Computed values

With revPBE, we obtain for L21 GaVNi2 a net moment of 0.00 μB/atom.

Calculations on spherocobaltite (cobalt carbonate) with PBE+D3 (remark: D3 may have made this false; in its own antiferromagnetic order) yield a net moment of 0.00 μB/atom.

Calculations on spinel iron chromite with optB86b-vdW yield a net moment of 0.14 μB/atom. In the lab, FeCr2O4 (Fd-3m) shows a saturation moment per atom of 0.11 μB (spinel).

With DFT-PBEsol, we obtain for NiSO4 (Cmcm) (remark: in its own antiferromagnetic order) a net moment of 0.00 μB/atom.

Calculations on lawrencite (ferrous chloride) with vdW-DF2 (remark: in its own antiferromagnetic order) yield a net moment of 0.00 μB/atom. Measurements on it find a saturation moment per atom of 1.467 μB (single crystal, in a saturating field, 4.2 K, saturation magnetisation above the metamagnetic transition).

With DFT-PBE, we obtain for tetragonal Cu2CeSi2 (I4/mmm) (remark: in its own antiferromagnetic order) a net moment of 0.00 μB/atom.

With B3LYP, we obtain for B20 chromium monosilicide a net moment of 0.26 μB/atom.

With revTPSS, we obtain for NaMnF3 (Pnma) (remark: in its own antiferromagnetic order) a net moment of 0.00 μB/atom.

Calculations on tetragonal europium orthovanadate (I41/amd) with DFT-PBE yield a net moment of 1.00 μB/atom.

Calculations on TiAl3-type Pt3V with DFT (LDA) yield a net moment of 0.00 μB/atom. Experiment gives it a saturation moment per atom of 0.025 μB (4.2 K, high-field magnetization to 150 kOe).

With r2SCAN+D3, we obtain for Th3P4-type Nd3Te4 (remark: 4f moments left out) a net moment of 0.00 μB/atom.

Calculations on rhombohedral bismuth ferrite with r2SCAN0 (remark: in its own antiferromagnetic order) yield a net moment of 0.00 μB/atom. As measured, BiFeO3 (perovskite) has a saturation moment per atom of 0.01 μB (in a saturating field, 5 K, weak ferromagnetism of canted antiferromagnet, epitaxial film, SQUID magnetometry).

Calculations on tephroite (manganese orthosilicate) with BLYP (remark: in its own antiferromagnetic order) yield a net moment of 0.00 μB/atom.

Calculations on braunite (Mn7SiO12) with DFT-PBEsol (remark: in its own antiferromagnetic order) yield a net moment of 0.00 μB/atom.

With HSE06+D3, we obtain for santarosaite (copper metaborate) a net moment of 0.10 μB/atom.

With MS2, we obtain for α-manganese sulfide (Fm-3m) (remark: in its own antiferromagnetic order) a net moment of 0.00 μB/atom.